Calculated properties

DFT-PBE predicts that PtCd2 (Fm-3m) has a density of states within about 0.2 eV of the Fermi level of 0.314 states/eV per atom, a mean Fermi velocity of 10.57 10⁵ m/s, a shear modulus (Hill average) of 15.13 GPa, a Young's modulus (Hill average) of 42.75 GPa, an elastic constant C11 of 100.9 GPa and an elastic constant C12 of 71.54 GPa.
r²SCAN+D4 predicts that AgCuAs2Se2 (Pmn21, no. 31) has a density of states within about 0.4 eV of the Fermi level of 0.111 states/eV per atom.
SevenNet-l3i5 (machine-learned potential) gives CdZnSSe (Pmm2, no. 25) (+1% biaxial strain in the (010) plane) a volume of 25.1 Å³/atom.
PBE0 gives In2Al3BN6 (Cm) (on the lattice of Ga2Al3BN6) a computed smallest direct gap of 4.268 eV.
DFT-PBE predicts that Al2Pb (I4/mmm, no. 139) has a computed band gap of 0.00 eV.
SevenNet-0 (machine-learned potential) predicts that Pb2ScTaO6 (Amm2, no. 38) has a volume of 14.2 Å³/atom.
DFT (LDA) predicts that WMoS3Se (P3m1, no. 156) (+2.4% biaxial strain in the (0001) plane) has a hole mass (harmonic mean over directions) of 0.639 m_e.
DFT-HSE06 gives YScIn2N4 (Pmm2, no. 25) (-0.8% uniaxial strain along [100]) a computed smallest direct gap of 2.518 eV.
DFT-PBE gives HfTa3Si2Ge2 (Pm) (at 3 GPa) a density of states within about 0.2 eV of the Fermi level of 0.550 states/eV per atom.
RPBE predicts that a sheet of TaWSe4 has a density of states within about 0.2 eV of the Fermi level of 0.551 states/eV per atom.
r²SCAN+rVV10 predicts that MoVSe4 (P-6m2, no. 187) (on the lattice of MoVS4) has a net moment of 0.16 μB/atom.
PBE+U gives orthorhombic GdNiO3 a net moment of 1.60 μB/atom. As measured, GdNiO3 (Pnma) has a saturation moment per atom of 1.5 μB (powder, in a saturating field, 2 K, magnetization to 14 T).
PET-OMat-S (machine-learned potential) gives YCrO3 (R-3c, no. 167) (-0.5% biaxial strain in the (0001) plane) an energy relative to the unstrained cell of 0.378 meV/atom and a mean in-plane stress, positive in tension of -1.417 GPa.
HSE06@PBE gives CsNaSeO4 (P-3m1, no. 164) a computed smallest direct gap of 5.423 eV.
EAM (force field) gives Fe3Co2Ni (P-3m1) (+2.25% biaxial strain in the (0001) plane) an energy relative to the unstrained cell of 12.69 meV/atom and a mean in-plane stress, positive in tension of 7.609 GPa.
PBE+D3(BJ) gives 2H-WSSe (P63mc, no. 186) (+1.8% shear strain between [0001] and [11-20]) a computed smallest direct gap of 1.719 eV. As measured, WSSe (alloy, P63/mmc) has an optical gap of 1.77 eV (1 layer, micro-photoluminescence peak).
optB86b-vdW gives Nb2W3C2N3 (Pm, no. 6) a density of states within about 0.2 eV of the Fermi level of 0.175 states/eV per atom.
DFT-r2SCAN gives Pd6AlBBi (P-6) (-2.4% uniaxial strain along [0001]) a density of states within about 0.2 eV of the Fermi level of 0.297 states/eV per atom, an energy relative to the unstrained cell of 3.303 meV/atom and a uniaxial stress, positive in tension of -3.081 GPa.
DFT-PBEsol predicts that La2MnN2Cl2 (I4/mmm, no. 139) (remark: doubtful) has a net moment of 0.44 μB/atom.
rSCAN gives KH2PO3S (Cm, no. 8) (+3% biaxial strain in the (100) plane) (remark: doubtful) a hole mass (harmonic mean over directions) of 7.421 m_e.
revTPSS predicts that Sn3PbGe4Si4 (Cm) (-1% uniaxial strain along [010]) has a density of states within about 0.4 eV of the Fermi level of 0.068 states/eV per atom.
DFT (LDA) gives MoPI (P-6m2, no. 187) (at 4 GPa) a density of states within about 0.2 eV of the Fermi level of 0.662 states/eV per atom.
PET-MAD-S 1.6 (machine-learned potential) gives SiGe (R3m, no. 160) (+0.5% biaxial strain in the (0001) plane) a volume of 21.6 Å³/atom.
DFT-r2SCAN gives ilmenite-type MgGeO3 (R-3, no. 148) (at 2.5 GPa) a hole mass (harmonic mean over directions) of 1.948 m_e.